1. In2GaAlSb4 (P3m1), +2.4% biaxial strain in the (0001) plane: GGA-PBEsol lattice constant a 4.571 Å, lattice constant c 14.52 Å, density 5.141 g/cm³, mean distance to the nearest neighbour 2.739 Å, shortest distance from Ga to its first shell of neighbours 2.669 Å, longest distance from Ga to its first shell of neighbours 2.750 Å
2. CaBr2 (Pnnm), on the lattice of CaCl2: GGA-PBEsol (remark: without LO-TO splitting) highest zone-center phonon frequency 249 cm-1
3. CoAl2 (I4/mmm): SevenNet-0 (machine-learned potential) bulk modulus 107 GPa
4. Ga2Al3Sb5 (Cm), -4.5% biaxial strain in the (001) plane: PET-OMat-S (machine-learned potential) energy relative to the unstrained cell 35.63 meV/atom, mean in-plane stress, positive in tension -4.278 GPa
5. GaAlN2 (P3m1): PW91 elastic constant C33 365.2 GPa, elastic constant C44 95.50 GPa, Poisson's ratio (Hill average) 0.246, Vickers hardness (empirical estimate) 16.46 GPa, longitudinal speed of sound in a polycrystal 8.402 km/s, transverse speed of sound in a polycrystal 4.875 km/s
6. TaNb3As2P2 (Pmm2), +1.2% uniaxial strain along [001]: AM05 volume 16.4 Å³/atom
7. MoFeCuIn (P4mm): GGA-PBEsol net magnetic moment 0.53 μB/atom
8. Nb5N6 (P63/mcm), +3% biaxial strain in the (0001) plane: GGA-PBEsol volume 11.3 Å³/atom; vs experiment: unstrained Nb5N6 (P63/mcm): volume 11.02 Å³/atom (diffraction)